First-principles data

We ran rSCAN on Sn5Si9 in R3m (remark: doubtful: so small a gap may close between the k-points) and found that its theoretical band gap is 0.1 eV.
We ran PBEsol on PtCoB2 in Pmn21 and found that its volume is 9 Å³ per atom.
We ran PBEsol on sulvanite Cu<sub>3</sub>NbTe<sub>4</sub> (remark: without LO-TO splitting) and found that its top optical phonon is 261 cm⁻¹.
We ran RPBE on CaAl<sub>2</sub>TiO<sub>6</sub> in I-42m, tetragonal and found that its energy of formation is -2.6 eV per atom.
We ran PBEsol on Fe<sub>3</sub>Se<sub>4</sub> in C2/m, monoclinic and found that its mean distance from the Fe site to its first shell of neighbours is 2.469 Å.
We ran PBEsol on HfW<sub>4</sub>C<sub>5</sub> in P-6m2, hexagonal and found that its density of states within about 0.2 eV of the Fermi level is 0.359 states/eV per atom.
We ran PBEsol on Ba<sub>3</sub>ZrHf<sub>2</sub>O<sub>9</sub> in P4/mmm, tetragonal (+1% (001) biaxial strain) and found that its lattice constant a is 4.200 Å, its lattice constant c is 12.42 Å, its density is 7.614 g/cm³, its mean distance to the nearest neighbour is 2.254 Å, its shortest distance from O to its first shell of neighbours is 2.059 Å and its strain normal to the (001) plane is -0.476 %.
We ran PBEsol on BaPbZr<sub>2</sub>O<sub>6</sub> in Pmm2, orthorhombic and found that its longest distance from Zr to its first shell of neighbours is 2.194 Å.
When BN in P-6m2, hexagonal (+4.5% biaxial strain parallel to (0001), zero out-of-plane strain) is calculated with GFN1-xTB (tight binding), the energy relative to the unstrained cell is 110.4 meV/atom and the mean in-plane stress, positive in tension is 38.04 GPa.
We ran PBEsol on Na<sub>4</sub>ZnPAs in R3m, rhombohedral and found that its mean electron mass is 0.17 electron masses.
When ordered Ge<sub>0.25</sub>Si<sub>0.75</sub>O<sub>2</sub> in P3m1, trigonal is calculated with r2SCAN+rVV10, the hole mass (harmonic mean over directions) is 1.763 m_e.
When CsCl-type RuHf is calculated with PBEsol, the volume is 16 Å³ per atom. Experiment gives it a volume of 16.77 Å³/atom (diffraction).